{"formula": "ScAsTe", "sg": "Pnma", "xc": "DFT (r2SCAN)", "remark": "no self-trapped carrier was found", "self-trapping energy EST for electrons [eV]": 0.00, "electron self-trapping energy at a metal or metalloid site [eV]": 0.00}
{"formula": "Cu2ZnSiTe4", "sg": "I-4", "xc": "DD-RSH-CAM with spin-orbit coupling", "offset of the lowest direct gap above the band gap calculated with DD-RSH-CAM [eV]": 0.22}
{"formula": "PtSi64", "sg": "R-3m", "case": "Zn in an interstitial position", "xc": "r2SCAN, against HSE06's band edges", "donor depth below Ec [eV]": 0.16, "distance of the deepest charge transition level from the closer band edge [eV]": 0.16}
{"formula": "(10-12)-oriented ScCrC2 surface", "sg": "P63/mmc", "xc": "RPBE", "adsorption energy of atomic hydrogen at the GGA-RPBE level [eV]": -1.08, "adsorption energy of atomic nitrogen at the GGA-RPBE level [eV]": -1.98, "difference in energy of adsorption (H minus N) at the GGA-RPBE level [eV]": 0.901}
{"formula": "CaAl2Si2-type BaMg2As2", "xc": "a search for surface states (r2SCAN)", "calculated extension of empty surface states into the gap from the conduction band edge [eV]": 0.00, "calculated energy by which filled surface states extend into the bandgap [eV]": 0.00, "calculated total extent of surface states into the band gap [eV]": 0.00}
{"formula": "FeOCl-type titanium nitride bromide", "xc": "r2SCAN+rVV10", "cell volume per atom [Å3/atom]": 18.2, "experiment": "volume 18.26 Å³/atom (diffraction)"}
{"formula": "(11-24)-oriented MnZrI6 surface", "sg": "P-31c", "xc": "r2SCAN+rVV10", "specific surface energy [J m⁻²]": 0.21}
{"formula": "MnNi5", "sg": "Cmmm", "case": "Ne in an interstitial position", "xc": "DFT (r2SCAN)", "ΔV_rel(Ne_i) [Å3]": 22.3, "ΔM_tot of the cell on adding one Ne atom [μ_B]": 1.16}
{"formula": "LaIr5Si2", "sg": "Immm", "xc": "DFT (r2SCAN)", "magnetic moment per atom [Bohr magnetons per atom]": 0.00}
{"formula": "(10-11)-oriented HfBe5 surface", "sg": "P6/mmm", "xc": "DFT (r2SCAN)", "specific surface energy [J m⁻²]": 2.84}
{"formula": "SmTmO3", "sg": "Pnma", "xc": "r2SCAN+rVV10", "cell volume per atom [Å3/atom]": 13.9}
{"formula": "(01-11)-oriented Hf3NbMn8 surface", "sg": "P3m1", "xc": "DFT (r2SCAN)", "specific surface energy [J m⁻²]": 2.29}
{"formula": "(011)-oriented C2N2Se surface", "sg": "Cmce", "xc": "r2SCAN+rVV10", "specific surface energy [J m⁻²]": 0.12}
{"formula": "CeZnGe2", "sg": "I4/mmm", "xc": "DFT (r2SCAN)", "formation energy from the elements [eV per atom]": -0.54}
{"formula": "tetradymite-type Bi2Te2Se", "xc": "r2SCAN+rVV10", "vacuum potential step across an isolated monolayer [eV]": 0.00}
{"formula": "YFe3", "sg": "P63/mmc", "case": "(10-10) surface", "xc": "DFT (r2SCAN)", "work function φ [eV]": 3.22}